HSE06@PBE gives the (010) surface of SnGe4STe4 [Cm] (4.2 Å film) a calculated VBM–CBM gap of 1.33 eV.
HSE06 gives MgO a calculated VBM–CBM gap of 6.20 eV. In experiments on it, the band gap is 8.0 eV (NaCl type).
PBEsol gives a (001) slab of NbIrSi [Pnma] (7.3-Å-thick slab) a calculated VBM–CBM gap of 0.00 eV.
r2SCAN+rVV10 gives a 2D slab of HfSn$_2$S$_6$ [R-3] (number of layers: 1) a calculated VBM–CBM gap of 1.35 eV.
HSE06 predicts that GeSiC$_2$ [P-6m2] has a calculated VBM–CBM gap of 2.31 eV.
HSE06 gives Al4AsP3 [P-43m] a calculated VBM–CBM gap of 1.96 eV.
LDA predicts that a 2D slab of WSeTe [P-3m1] (number of layers: 1) has a calculated VBM–CBM gap of 1.49 eV.
r2SCAN+rVV10 predicts that HfNb$_2$MnP$_2$ [Pmn2$_1$] has a calculated VBM–CBM gap of 0.00 eV.
PBE predicts that In$_4$TeS$_3$ [Pm] has a calculated VBM–CBM gap of 1.11 eV.
HSE06@PBE gives cubic diamond (C) a calculated VBM–CBM gap of 5.23 eV. Experimentally, it has a band gap of 5.47 eV (diamond II).
PBEsol gives the (111) surface of L12 LaTl3 [Pm-3m] (11.1 Å film) a calculated VBM–CBM gap of 0.00 eV. In experiments on bulk LaTl3 (AuCu3 type, Pm-3m), the band gap is 0 eV (a metal, no gap).
PBEsol gives Cd$_4$SSe$_3$ [Cm] a calculated VBM–CBM gap of 0.61 eV.
PBEsol gives a (010) slab of Mo$_3$Al [Immm] (6.6-Å-thick slab) a calculated VBM–CBM gap of 0.00 eV. Experimentally, bulk Mo3Al (Pm-3n) has a band gap of 0 eV (a metal, no gap).
PBEsol predicts that a (100) slab of Rh2O3(II)-type In$_2$O$_3$ (4.0-Å-thick slab) has a calculated VBM–CBM gap of 0.92 eV. Measurements on bulk In2O3 (Ia-3) find a band gap of 2.61 eV.
PBE predicts that V$_3$Ta$_2$NbC$_6$ [P-6] has a calculated VBM–CBM gap of 0.00 eV.
PBEsol gives a (001) slab of Mg$_4$Sb$_2$O [I4/mmm] (21.6-Å-thick slab) a calculated VBM–CBM gap of 0.00 eV.